Simulation summary

Within PBEsol, Nb2Ta3VC6 in P3m1, No. 156 (lattice parameters set to HfTa3Nb2C6 values) is found to have a calculated E_gap of 0.00 eV.
Within WC, Sn2AuNi3 in P6/mmm, No. 191 (lattice parameters set to Ni3InSn2 values) is found to have a calculated E_gap of 0.00 eV.
Within HSE06, Al2O3 in P6_3/mmc, No. 194 is found to have a calculated E_gap of 6.19 eV. In experiments on Al2O3 (α (sapphire), R-3c), the band gap is 8.8 eV.
ZnPt2Hf in P4/mmm, No. 123 was studied in HSE06, where its calculated E_gap equals 0.00 eV.
Within r2SCAN-L, CoNi3Nb2 in R-3m, No. 166 is found to have a calculated E_gap of 0.00 eV.
Within HISS, Ti5Ga in Cmmm (+3% uniaxial strain along [001]) is found to have a calculated E_gap of 0.00 eV.
ZnMg2O3 in P4/nmm, No. 129 (-1.5% [100] uniaxial strain) was studied in r2SCAN, where its calculated E_gap equals 2.91 eV.
Within rev-vdW-DF2, NbTlOBr4 in C2, No. 5 (pressurized to 2 GPa) is found to have a calculated E_gap of 0.84 eV.
Ga2BN2As in Imm2, No. 44 was studied in PBEsol, where its calculated E_gap equals 0.60 eV.
WSnO5 in Cm, No. 8 was studied in r2SCAN (remark: doubtful), where its calculated E_gap equals 1.15 eV.
Within PBEsol+D3, AlBiF6 in R-3, No. 148 (pressurized to 8 GPa) is found to have a calculated E_gap of 4.94 eV.
Within HSE06, SnCa2Se3 in P-3m1, No. 164 is found to have a calculated E_gap of 1.88 eV.
Within M06, TiGeO4 in I-4m2, No. 119 (under biaxial strain of +2% in the (001) plane, other dimensions fixed) is found to have a calculated E_gap of 4.46 eV.
cubic perovskite ZrBaO3 was studied in HSE06, where its calculated E_gap equals 4.69 eV. In the lab, it shows a band gap of 4.74 eV (cubic perovskite, UV-visible transmittance).
Within HSE12, Be5Pt in F-43m (-1.2% biaxial strain in the (001) plane) is found to have a calculated E_gap of 0.42 eV.
PtNb5 in C2/m, No. 12 was studied in HSE06, where its calculated E_gap equals 0.00 eV.
Ga2NiRh3 in P-3m1, No. 164 was studied in HISS, where its calculated E_gap equals 0.00 eV.
La2PtO2 in I4/mmm was studied in HSE06, where its calculated E_gap equals 1.47 eV.
Cs3Li3P2 in R-3m was studied in LDA, where its calculated E_gap equals 1.46 eV.
Within B1WC, cristobalite-type AlPO4 in I-4 (-3% biaxial strain in the (001) plane, other dimensions held) is found to have a calculated E_gap of 7.69 eV. In the lab, unstrained AlPO4 (phase not stated) shows an optical gap of 8.1 eV.
Within HSE06, GaAgZr2 in P4/mmm, No. 123 is found to have a calculated E_gap of 0.00 eV.
Cs2Se in Fm-3m, No. 225 (lattice parameters set to Cs2S values) was studied in r2SCAN+D3(BJ), where its calculated E_gap equals 2.37 eV.
Within HSE06, GaCuC4P2N2 in Cmm2, No. 35 is found to have a calculated E_gap of 4.09 eV.
Mn2Ni3Co in P2/m, No. 10 (lattice parameters set to CoNi3Al2 values) was studied in HSE06, where its calculated E_gap equals 0.00 eV.
Within HSE06, K2BeGeTe4 in I-4 (+3% biaxial strain in the (001) plane, other dimensions held) is found to have a calculated E_gap of 1.59 eV.
MoTiY2O8 in I-4, No. 82 was studied in DD-RSH-CAM, where its calculated E_gap equals 5.10 eV.
GaNaGe in P6_3/mmc, No. 194 was studied in PBEsol, where its calculated E_gap equals 0.33 eV.
Within PBEsol+DMFT, Nb2TaZrN4 in P3m1, No. 156 is found to have a calculated E_gap of 0.00 eV.
ZnCsSb in R3m, No. 160 was studied in PBEsol, where its calculated E_gap equals 0.54 eV.
Hg3ZnSTe3 in R3m (-1.2% biaxial strain in the (11-20) plane) was studied in HSE06, where its calculated E_gap equals 0.49 eV.
BeCaAsH in P3m1, No. 156 (lattice parameters set to SrBeAsH values) was studied in HLE16, where its calculated E_gap equals 1.90 eV.
Within r2SCAN+SOC, CoPd3Si8 in Cmmm (on the lattice of CoNi3Si8) is found to have a calculated E_gap of 0.00 eV.